Crystal, Symmetry, Case, Functional, Calculated VBM–CBM gap [eV], measured
Al7As4Sb3, R3m, on the lattice of Al7P4Sb3, AM05, 0.47, "Al7As4Sb3 (alloy, F-43m): band gap = 1.64 eV (film, photocurrent spectrum)"
Mg2Zn2S3Te, Amm2, at 2 GPa, LDA, 0.86, -
zircon ScVO4, -, at 8 GPa, vdW-DF2, 2.44, "ScVO4 (I41/amd) at ambient pressure: optical gap = 3.49 eV (77 K, lowest band of the luminescence excitation spectrum)"
BeHgZn2S4, R3m, -0.75% uniaxial strain along [1-100], DD-RSH-CAM, 2.44, -